Calculated properties

Formula & Symmetry & System & expt. & Theory & Remark & Result \\
\hline
Be1 Mg1 Se4 Zn2 & P3m1, No. 156 & - & - & HISS+SOC & - & theoretical lowest direct band-gap energy E$_{dir}$ 3.286 eV \\
Br2 Cl4 Cs2 Pb1 & I4/mmm, No. 139 & at the lattice parameters of Cs$_{2}$GeCl$_{4}$Br$_{2}$ & - & DFT (PBEsol) & without LO-TO splitting & highest-frequency Γ mode without LO–TO splitting 247 cm^-1 \\
Au1 O2 Y1 & P6$_{3}$/mmc, No. 194 & - & - & r2SCAN meta-GGA & - & V/N 14.4 A^3/atom \\
Ba1 In5 Pt1 & P4/mmm, No. 123 & - & - & WC & - & density of states within about 0.2 eV of the Fermi energy 0.374 states/eV per atom \\
Hf1 O4 Zr1 & Pmn2$_{1}$, No. 31 & +3% strain along the [100] axis, no transverse cell relaxation & - & OFR2 & - & theoretical bandgap 3.42 eV \\
Bi2 Cs1 F7 & Cmmm, No. 65 & uniaxial [001] strain of +0.75% & - & r2SCAN meta-GGA & without LO-TO splitting & highest-frequency Γ mode without LO–TO splitting 453 cm^-1 \\
half-Heusler MgPtSb & - & under biaxial strain of -0.5% in the (110) plane & - & PET-OMat-S (machine-learned potential) & - & ΔE vs. the undeformed cell 0.336 meV per atom; ⟨σ$_{∥}$⟩ (tension positive) -0.531 GPa \\
TiAuZnAl & Pmmm & - & - & PET-OMat-S (machine-learned potential) & - & lowest optical-branch frequency at the BZ center (negative for an imaginary mode) 84.49 cm^-1 \\
φ-AgIn$_{2}$ & I4/mcm, No. 140 & - & - & TPSS & - & density of states within about 0.4 eV of the Fermi energy 0.397 states/eV per atom \\
Cd3 S1 Te3 Zn1 & R3m, No. 160 & - & - & DFT (PBEsol) & - & B$_{0}$ 46 GPa \\
Be1 S2 Se2 Zn3 & Amm2, No. 38 & - & - & r2SCAN+rVV10 & - & V/N 19.5 A^3/atom \\
Bi4 S7 Sn1 & P-3m1, No. 164 & uniaxial [11-20] strain of -1.2% & - & r2SCAN+rVV10 & - & lowest optical-branch frequency at the BZ center (negative for an imaginary mode) 15.98 cm^-1 \\
alpha-AgAlO$_{2}$ & - & under biaxial strain of +1.6% in the (10-10) plane & - & DFT (PBEsol) & - & ΔE vs. the undeformed cell 7.148 meV per atom; ⟨σ$_{∥}$⟩ (tension positive) 6.314 GPa \\
Ba1 Mg1 N12 & F222, No. 22 & - & - & DFT (PBEsol) & - & V/N 13.8 A^3/atom \\
Co1 Fe1 Ga1 Rh1 & Pmmm, No. 47 & - & - & HISS & - & theoretical bandgap 0.00 eV \\
SrMg4S5 & C2/m & - & - & DFT (PBEsol) & - & conduction-band effective mass 0.49 mₑ \\
2H-MoTe$_{2}$ & P6$_{3}$/mmc, No. 194 & uniaxial [1-100] strain of -1% & MoTe2 (P63/mmc): smallest direct gap = 1.06 eV (roughly, as the A exciton's energy, at an unstated temperature, by spectroscopic ellipsometry, on exfoliated multilayer flakes) & HSE06 hybrid DFT & - & theoretical lowest direct band-gap energy E$_{dir}$ 1.444 eV \\
C1 Ge1 Mo2 & R3m, No. 160 & - & - & DFT (PBEsol) & - & V/N 13.0 A^3/atom \\
Fe2 Ni1 Pb1 & F-43m, No. 216 & - & - & vdW-DF & - & magnetic moment 1.40 μB per atom \\
C1 Nb2 Si1 & Imm2, No. 44 & - & - & PET-MAD-S 1.6 (machine-learned potential) & - & formation energy -0.29 eV/atom \\
As1 Cu3 Se4 & I-42m, No. 121 & uniaxial [001] strain of +0.8% & unstrained As1 Cu3 Se4 (I-42m): band gap = 0.88 eV (298 K) & OFR2 & - & theoretical bandgap 0.00 eV \\
C1 Fe2 Si2 Y2 & C2/m, No. 12 & at 4.5 gigapascals & - & r2SCAN meta-GGA & without LO-TO splitting & highest-frequency Γ mode without LO–TO splitting 880 cm^-1 \\
Al1 In1 Li2 Se4 & I-4, No. 82 & - & - & WC & - & lowest optical-branch frequency at the BZ center (negative for an imaginary mode) 62.74 cm^-1 \\
Sb4O2S2TeSe & Cm & - & - & r2SCAN+D3(BJ) & - & cell parameter a 11.53 angstrom; lattice constant b 4.101 angstrom; cell parameter along the c axis 10.39 angstrom; ρ$_{calc}$ 5.495 g cm⁻³; mean nearest-neighbour (NN) spacing 2.328 angstrom; β (conventional cell) 103.7 deg \\
Ir2 Mg1 Sn2 & P-3m1, No. 164 & under biaxial strain of +1.5% in the (11-20) plane & - & HISS+SOC & - & V/N 18.7 A^3/atom \\
In1 P1 S2 Se2 & P1, No. 1 & - & - & PET-MAD-S 1.6 (machine-learned potential) & - & B$_{0}$ 21 GPa \\
Ba1 O3 Sb1 & R-3, No. 148 & under biaxial strain of -0.75% in the (11-20) plane & unstrained Ba1 O3 Sb1 (breathing-distorted cubic perovskite, Fm-3m): smallest direct gap = 2.54 eV (powder, 300 K, diffuse reflectance spectroscopy) & HISS+SOC & - & theoretical lowest direct band-gap energy E$_{dir}$ 3.433 eV; ΔE vs. the undeformed cell 1.087 meV per atom; ⟨σ$_{∥}$⟩ (tension positive) -1.681 GPa \\
Al4 S4 Se1 Te1 & Cm, No. 8 & under biaxial strain of -1.5% in the (100) plane & - & TASK & - & theoretical lowest direct band-gap energy E$_{dir}$ 2.300 eV \\
Ti2NbAl5 & Pmmm & - & - & DFT (PBEsol) & - & B$_{0}$ 124 GPa \\
Ag2 Cd1 Hf1 S2 Te2 & Fmm2, No. 42 & - & - & vdW-DF3-opt2 & - & V/N 28.4 A^3/atom \\
Sr2MnO3 & Immm & -1% uniaxial strain along [010] & - & MS1 & doubtful: the cells may be in different spin or electronic states, so their differences needn't come from the stated change & max. atomic spin moment m$_{s}$ 2.790 μ_B \\
Pt1 Ta1 & P4/nmm, No. 129 & - & - & DFT-LDA & - & density of states within about 0.2 eV of the Fermi energy 0.472 states/eV per atom; average v$_{F}$ 5.547 10⁵ m/s; shear modulus (VRH average) 89.98 GPa; VRH Young's modulus 242.8 GPa; stiffness matrix element C11 327.1 GPa; stiffness matrix element C12 278.6 GPa \\